DFT results

Compound; Space group; Functional; Remark; Result; lab value
SrTiO3; P21/m; DFT-r2SCAN; -; volume 16.3 Å³ per atom; SrTiO3 (Pm-3m): volume 11.91 Å³/atom (diffraction)
CuNaSe; P6_3/mmc; DFT-PBEsol; -; formation energy -0.60 eV per atom; -
ScRh3; Pm-3m; DFT-PBEsol; -; "density of states within about 0.2 eV of the Fermi level 0.964 states/eV per atom; mean Fermi velocity 3.920 10⁵ m/s; Drude plasma energy (mean over directions) 5.974 eV; resistivity times mean free path, ρλ (mean over directions) 7.037 10⁻¹⁶ Ω m²"; -
I4Br3F; Imm2; HSE06+D3(BJ); -; calculated band gap 2.24 eV; -
CuPt2Co; P4/mmm; EAM (force field); -; "shear modulus (Hill average) 59.67 GPa; Young's modulus (Hill average) 163.8 GPa; elastic constant C11 311.5 GPa; elastic constant C12 147.8 GPa; elastic constant C13 193.2 GPa; elastic constant C33 239.2 GPa"; -
GaAlNP; P3m1; DFT-PBEsol; -; "elastic constant C44 51.99 GPa; Poisson's ratio (Hill average) 0.280; Vickers hardness (empirical estimate) 8.904 GPa; longitudinal speed of sound in a polycrystal 7.051 km/s; transverse speed of sound in a polycrystal 3.896 km/s; elastic Debye temperature 522.4 K"; -
Sn; Cmcm; DFT-PBEsol; without LO-TO splitting; highest zone-center phonon 201 cm⁻¹; Sn (β-Sn, I41/amd): highest zone-centre phonon 132.5 cm⁻¹ (Γ5 mode, neutron scattering)
GaLa3O; Pm-3m; DFT-HSE06; -; calculated band gap 0.00 eV; -